DFT (PBE) run on alpha-Sn finished: volume = 36.6 Å3/atom; vs measured: volume = 34.19 Å³/atom (diffraction)
DFT (PBE) run on Rh finished: volume = 14.2 Å3/atom; vs measured: volume = 13.75 Å³/atom (diffraction)
DFT (LDA) run on Al3Se2S (Cm) finished: volume = 23.1 Å3/atom
PET-OMAD-S (machine-learned potential) run on AgAl intermetallic (Pm, #6), +1.5% (001) biaxial strain finished: volume = 16.3 Å3/atom; vs measured: unstrained AgAl (R-3m): volume = 17.18 Å³/atom (diffraction)
DFT (r2SCAN) run on cobalt molybdenum silicide (CoMoSi2) (P4/mmm, #123) finished: volume = 12.2 Å3/atom
GFN1-xTB (tight binding) run on 1T-PtS2 (P-3m1) (remark: doubtful: it relaxed to a cell whose proportions differ from the given one's by over 8%) finished: volume = 16.1 Å3/atom; vs measured: volume = 18.26 Å³/atom (diffraction)
PET-MAD-S 1.6 (machine-learned potential) run on magnesium zinc telluride (Mg2ZnTe3) (I-4m2, #119) finished: volume = 31.9 Å3/atom
DFT (PBEsol) run on CuAu-type As2GaIn, at 3 GPa finished: volume = 24.3 Å3/atom
EAM (force field) run on WMoPt2 intermetallic (Pmm2, #25) finished: volume = 16.4 Å3/atom
PET-OMat-S (machine-learned potential) run on lithium copper chloride (LiCuCl2) (P3m1, #156) finished: volume = 20.2 Å3/atom
SevenNet-0 (machine-learned potential) run on Ni2MnGa (Fm-3m), -0.75% uniaxial strain along [111] finished: volume = 12.1 Å3/atom
DFT (PBEsol) run on barium magnesium fluoride (BaMg2F6) (P-3m1, #164) finished: volume = 13.3 Å3/atom
PET-MAD-S 1.6+D3(BJ) (machine-learned potential) run on lithium lanthanum bromide (LiLaBr4) (R-3m, #166) finished: volume = 27.7 Å3/atom
SevenNet-0 (machine-learned potential) run on vacancy-ordered double perovskite Cl6Rb2Sn finished: volume = 31.9 Å3/atom; vs measured: volume = 28.94 Å³/atom (diffraction)
PET-OMat-S (machine-learned potential) run on C2N3Ti5 (C2/m, #12), +1.5% (001) biaxial strain finished: volume = 10.1 Å3/atom
PET-OMat-S (machine-learned potential) run on zirconium vanadium carbide (ZrVC2) (P4/mmm, #123), +3% (001) biaxial strain finished: volume = 11.7 Å3/atom
DFT (PBE) run on chromium zinc telluride (CrZnTe2) (R-3m, #166) (remark: not the ground state) finished: volume = 24.2 Å3/atom
DFT (PBEsol) run on wurtzite GaSb finished: volume = 28.4 Å3/atom
PET-OMAD-S (machine-learned potential) run on Sr5Al9 intermetallic (R-3m, #166) finished: volume = 24.5 Å3/atom; vs measured: volume = 25.47 Å³/atom (diffraction)
DFT (PBEsol) run on YPtMg intermetallic (P-62m, #189) finished: volume = 20.7 Å3/atom
DFT (PBEsol) run on calcium titanium niobium oxide (Ca2TiNbO6) (P4/mmm, #123) finished: volume = 12.0 Å3/atom
DFT (LDA) run on C2Hf3N2Zr3 (Pm, #6) finished: volume = 14.1 Å3/atom
SevenNet-l3i5 (machine-learned potential) run on titanium tantalum carbide (TiTaC2) (R-3m, #166) finished: volume = 10.7 Å3/atom
DFT (PBE) run on lanthanum oxide (La2O3) (P6/mmm, #191), initial symmetry P-62m finished: volume = 23.1 Å3/atom; vs measured: La2O3 (Ia-3): volume = 18.62 Å³/atom (diffraction)
SevenNet-0 (machine-learned potential) run on lutetium yttrium oxide (LuYO3) (P3m1, #156) finished: volume = 13.3 Å3/atom
optB88-vdW run on magnesite (CMgO3) finished: volume = 9.5 Å3/atom; vs measured: volume = 9.32 Å³/atom (diffraction)
PET-MAD-S 1.6 (machine-learned potential) run on scandium indium nitride (Sc2InN3) (Immm, #71) finished: volume = 11.8 Å3/atom
DFT (r2SCAN) run on BaKNbO6Ti (F-43m, #216) finished: volume = 12.8 Å3/atom
PET-OMat-S (machine-learned potential) run on MnFeCo2Ni4 intermetallic (Pmm2, #25), +0.5% strain applied along the [001] axis finished: volume = 11.1 Å3/atom
PET-MAD-S 1.6 (machine-learned potential) run on C2HfN3Zr4 (Cm, #8) finished: volume = 12.4 Å3/atom
Tersoff (force field) run on 6H-CSi, +2% (10-10) biaxial strain finished: volume = 10.7 Å3/atom; vs measured: unstrained CSi (6-layer polytype, P63mc): volume = 10.36 Å³/atom (diffraction)
MACE-MPA-0 (machine-learned potential) run on magnesium ruthenium oxide (MgRuO3) (R-3, #148) finished: volume = 10.8 Å3/atom